Calculated properties

We ran HSE06 on a (110) film of PtHg (about 8 Å thick) and found that its calculated band gap is 0.00 eV.
When Au2Y (001) (space group I4/mmm, tetragonal) (slab thickness = 13.4 Å) is calculated with LDA (remark: doubtful: it includes the strain energy of another functional's geometry), the surface energy is 1.62 J/m2.
We ran r2SCAN+rVV10 on Cu4AgCo (110) (space group P4mm, tetragonal) (slab thickness = 7.3 Å) and found that its work function is 4.50 eV.
When a v_H⁰ center (site 1 of 3) in LiH3NI (space group P2_1, monoclinic) (supercell size: 24 atoms) is calculated with r2SCAN+D3(BJ) (remark: doubtful: differences from other cells or methods may come from unequal k-meshes, smearings or other settings), the largest spin moment on one atom is 0.313 μB.
When a Ta_Si center (site 3 of 4) in HfSi2C3 (space group P3m1, trigonal) (on 1 of 16 sublattice sites) is calculated with r2SCAN+rVV10, the net spin moment of the cell is 1 μB.
We ran vdW-DF2 on an O_N center in P4N3Cl11 (space group R3, rhombohedral) (on 1 of 6 sublattice sites) and found that its net spin moment of the cell is 1.001 μB and its largest spin moment on one atom is 0.215 μB.
When S substituting for Cl (site 2 of 2) in RbCl (space group R3m) (12.5% S) is calculated with PBEsol+SOC, the net spin moment of the cell is 0.997 μB and the largest orbital moment on one atom, in size is 0.001 μB.
When V2O3 (space group R-3, rhombohedral) is calculated with HSE06 (remark: doubtful), the calculated band gap is 0.28 eV. Measurements on V2O3 (C2/c) find a band gap of 0.6 eV (at an unstated temperature).